1. Br3ClCu4 (space group #215): DFT (PBEsol) atomic volume 21 Å^3/atom
2. tetragonal zirconium(II) hydride, at 15 GPa: DFT (LDA) atomic volume 8 Å^3/atom; vs experimental value: ZrH2 (I4/mmm) at ambient pressure: volume 9.25 Å³/atom (diffraction)
3. periclase (magnesia): hybrid DFT (HSE06) calculated VBM–CBM gap 6.4 eV; vs experimental value: band gap 7.8 eV
4. CHfNTi (space group #123): MACE-MPA-0 (machine-learned potential) incompressibility 275 GPa